K2IrBr6 (Fm-3m): calculated and measured properties

Lattice constant a. Calculations give 10.3 Å with DFT (r2SCAN). Measurements give 10.312 Å (powder XRD) and 10.267 Å (200 K, neutron powder diffraction).

Highest zone-center phonon (calculated without LO-TO splitting). Calculations give 233.8 cm⁻¹ with DFT-PBEsol, 194.8 cm⁻¹ with MACE-MPA-0 (machine-learned potential) and 217.3 cm⁻¹ with PET-OMat-S (machine-learned potential). Measurements give 233 cm⁻¹ (295 K, infrared spectroscopy).